Simulation summary

When ordered LiBeP$_{0.5}$As$_{0.5}$ (space group No. 99) is calculated with PET-OMAD-S (machine-learned potential) (remark: without LO-TO splitting), the highest zone-center phonon is 586 cm-1.

When ordered In$_{0.4}$Ga$_{0.6}$P$_{0.4}$As$_{0.6}$ (space group No. 44) (+2% biaxial strain in the (001) plane) is calculated with HSE06 (remark: without LO-TO splitting), the highest zone-center phonon is 342 cm-1.

We ran r2SCAN on Mn$_{2}$CoGe (space group No. 216) (-1.5% uniaxial strain along [001]) (remark: without LO-TO splitting) and found that its highest zone-center phonon is 273 cm-1.

We ran r2SCAN+D3(BJ) on ZrPtSSe$_{3}$ (space group No. 156) (+0.75% biaxial strain in the (0001) plane) (remark: without LO-TO splitting) and found that its highest zone-center phonon is 314 cm-1.

We ran PET-OMat-S (machine-learned potential) on Mg$_{3}$Sc$_{3}$Pt$_{2}$ (space group No. 189) (remark: without LO-TO splitting) and found that its highest zone-center phonon is 288 cm-1.

When zinc-blende GaSb (space group F-43m) (+0.8% biaxial strain in the (111) plane) is calculated with r2SCAN (remark: without LO-TO splitting), the highest zone-center phonon is 222 cm-1. Experimentally, GaSb (F-43m) has a highest zone-centre phonon of 226 cm⁻¹ (by Raman scattering, on a bulk sample).

We ran r2SCAN+D3(BJ) on ZrAs$_{2}$O$_{6}$F$_{2}$ (space group No. 164) (at 4 GPa) (remark: without LO-TO splitting) and found that its highest zone-center phonon is 1033 cm-1.

When KVCl6 (space group R-3) is calculated with PBEsol (remark: without LO-TO splitting), the highest zone-center phonon is 344 cm-1.

We ran PBEsol on ZnAl2ZrN4 (space group Pm) (remark: without LO-TO splitting) and found that its highest zone-center phonon is 742 cm-1.

When InGa$_{5}$P$_{5}$Sb (space group No. 156) (+2.4% biaxial strain in the (0001) plane, other dimensions held) is calculated with SevenNet-0 (machine-learned potential) (remark: without LO-TO splitting), the highest zone-center phonon is 326 cm-1.

We ran SOGGA on K2NiF4-type Ba$_{2}$ZrO$_{4}$ (remark: without LO-TO splitting) and found that its highest zone-center phonon is 535 cm-1.

We ran PBEsol on ceria (CeO2) (space group Fm-3m) (-2.4% biaxial strain in the (001) plane) (remark: without LO-TO splitting) and found that its highest zone-center phonon is 477 cm-1. As measured, unstrained CeO2 (cubic fluorite, Fm-3m) has a highest zone-centre phonon of 464 cm⁻¹ (ceramic, 300 K, Raman scattering).